compound, symmetry, measured, method, result
intermetallic YRhIn5, P4/mmm, -, PBE, ΔEf -0.43 eV per atom
Ba2 H3 N1 O6, P-62m, "volume 13.09 Å³/atom (150 K, diffraction)", PBE, mean atomic volume 13.7 Å3/atom
Cs2CuIrBr6 (cesium copper iridium bromide), Fm-3m, -, r2SCAN+rVV10, ρ_calc 5.94 g cm⁻³; energy above the convex hull of competing phases 72 meV per atom; cohesive energy of the solid 3.24 eV per atom
NaTaSe2 (sodium tantalum selenide), P6_3/mmc, -, r2SCAN with spin-orbit coupling, "valence-band-edge spin splitting calculated with r²SCAN 0.000 meV; αR (VBM, r2SCAN) 0.00 eV Å; CB-edge spin splitting Δc from r2SCAN 0.000 meV; CBM Rashba splitting parameter calculated with r²SCAN 0.00 eV Å; r2SCAN VBM valley splitting 0.000 meV"